PET-OMat-S (machine-learned potential) run on BaLa3Pd (space group Pm-3m, #221) finished: polycrystalline longitudinal sound velocity = 2.924 km s⁻¹, v_t (polycrystal) = 1.415 km s⁻¹, Debye temperature derived from elastic moduli = 137.3 K
HSE06 run on AgTlTe (space group Pnma), +0.8% biaxial strain in the (001) plane finished: theoretical min. direct gap = 1.209 eV, strain energy per atom = 0.390 meV atom⁻¹, average in-plane normal stress (+ tensile, − compressive) = 0.277 GPa
PET-OMAD-S (machine-learned potential) run on Y4In3GaSe2 (space group Pm, #6) finished: v_t (polycrystal) = 2.534 km s⁻¹, Debye temperature derived from elastic moduli = 290.1 K
PBEsol+SOC run on RbVN2 (space group Fd-3m, #227) (remark: doubtful) finished: m_h* (harmonic average over directions) = 0.256 m_0
HISS run on Ti5Ni3 (space group P4/mmm, #123) finished: volume per atom = 14 Å³ per atom
HSE06 run on NiAu4Ag (space group P4/mmm, #123) finished: volume per atom = 16 Å³ per atom
PBEsol run on rhombohedral Ba2BiTaO6 finished: volume per atom = 16 Å³ per atom
r2SCAN+rVV10 run on V5Ni (space group Cmmm, #65) finished: density of electronic states g(E) within roughly 0.2 eV on either side of the Fermi level = 1.073 states/eV per atom
HSE06 run on Hf4O (space group Pm-3m, #221) finished: bulk modulus B = 145 GPa
PBEsol run on Ra2SrBr6 (space group P-62m, #189), in the unit cell of Ba2SrBr6 finished: static dielectric constant ε_0 = 9
r2SCAN run on Na2SnGeCl6 (space group R3, #146), ε_[1-100] = -1%, uniaxial finished: min. optical phonon freq. at Γ (imag. as negative) = 41.59 cm⁻¹, mean high-frequency relative permittivity = 2.829, polarization-averaged long-wavelength refractive index = 1.682
HSE12s run on ZrTa2Ru3 (space group P4/mmm, #123) finished: density of electronic states g(E) within roughly 0.2 eV on either side of the Fermi level = 0.635 states/eV per atom
HISS run on Cu2ZnSiSe2Te2 (space group Fmm2, #42), ε_[001] = -1%, uniaxial finished: volume per atom = 24 Å³ per atom
r2SCAN run on Pt3Pd (space group I4/mmm, #139), +1.5% isotropic strain within the (001) plane (remark: without LO-TO splitting) finished: highest-frequency Γ mode without LO–TO splitting = 200 cm⁻¹
PBEsol run on TaIrZn (space group Imm2, #44), in the unit cell of TaIrAu finished: min. optical phonon freq. at Γ (imag. as negative) = 83.09 cm⁻¹
LDA run on PdMn7 (space group Fm-3m) finished: density of electronic states g(E) within roughly 0.2 eV on either side of the Fermi level = 1.629 states/eV per atom, highest spin magnetic moment among all atomic sites = 0.020 Bohr magnetons
r2SCAN run on Hf3SeS (space group Cmcm, #63) finished: volume per atom = 21 Å³ per atom
LDA run on MgZrIrGa (space group F-43m, #216) finished: volume per atom = 16 Å³ per atom
PBEsol run on Mn3Mg2STe4 (space group R3m, #160) (remark: not the ground state) finished: min. optical phonon freq. at Γ (imag. as negative) = 21.72 cm⁻¹
PET-MAD-S 1.6 (machine-learned potential) run on AgAuCuTaTe4 (space group P222, #16) finished: min. optical phonon freq. at Γ (imag. as negative) = 36.23 cm⁻¹
LDA run on wurtzite CdS (space group P63mc), +1.5% biaxial strain in the (11-20) plane finished: volume per atom = 24 Å³ per atom [observed: unstrained CdS (P63mc): volume = 25.12 Å³/atom (diffraction)]
r2SCAN run on Ga3AlN3Sb (space group R3m, #160) finished: formation energy = -0.1 eV per atom
r2SCAN run on CaAgAl4Ge2 (space group R-3m, #166) (remark: without LO-TO splitting) finished: highest-frequency Γ mode without LO–TO splitting = 305 cm⁻¹
r2SCAN run on NiAs-type TiAs (space group P63/mmc) finished: volume per atom = 18 Å³ per atom
MS2 run on Al3N2As (space group P3m1, #156) finished: density of electronic states g(E) within roughly 0.2 eV on either side of the Fermi level = 0.169 states/eV per atom
evGW0@PBEsol run on AsOF (space group Pna21, #33) finished: theoretical bandgap energy = 6.7 eV
PET-OMAD-S (machine-learned potential) run on ordered In0.8Al0.2N (space group I-4m2, #119) finished: bulk modulus B = 143 GPa
LDA run on SnPbSeTe (space group Pmn21, #31) finished: volume per atom = 29 Å³ per atom
PBEsol run on VAg3 (space group Pm-3m, #221), in the unit cell of VPd3 finished: density of electronic states g(E) within roughly 0.2 eV on either side of the Fermi level = 0.662 states/eV per atom, average Fermi velocity = 3.486 10⁵ m/s, spin polarization around the Fermi energy = 14.94 %, highest spin magnetic moment among all atomic sites = 2.573 Bohr magnetons
PET-OMAD-S (machine-learned potential) run on SnPb5Si2 (space group I-4) (remark: without LO-TO splitting) finished: highest-frequency Γ mode without LO–TO splitting = 279 cm⁻¹
r2SCAN run on AgHg2InSe4 (space group Cm, #8) finished: mean bond length at the Se site for 4-fold coordination = 2.663 Å
HSE06 run on AgY2AsTe2 (space group I-4m2), on the lattice of AgIn2AsTe2 (remark: without LO-TO splitting) finished: highest-frequency Γ mode without LO–TO splitting = 236 cm⁻¹